{"compound": "thiourea (thiocarbamide) phase VI", "method": "HISS", "remark": "doubtful: the result may have an error that comes from the set-up or the analysis", "electron band mass [m0]": 1.65}
{"compound": "C7H5IO2", "space_group": "P21", "system": "at 4.5 GPa", "method": "r2SCAN+rVV10+SOC", "remark": "doubtful", "electron band mass [m0]": 1.76}
{"compound": "6H-zinc(II) sulfide", "space_group": "P63mc, #186", "system": "-1.5% [11-20] uniaxial strain", "experiment": "unstrained ZnS (F-43m): electron mass 0.2 m_e (infrared cyclotron resonance in pulsed fields)", "method": "DFT-HSE06", "electron band mass [m0]": 0.20}
{"compound": "CuLa3S7Si", "space_group": "P63, #173", "method": "DFT-r2SCAN", "electron band mass [m0]": 0.88}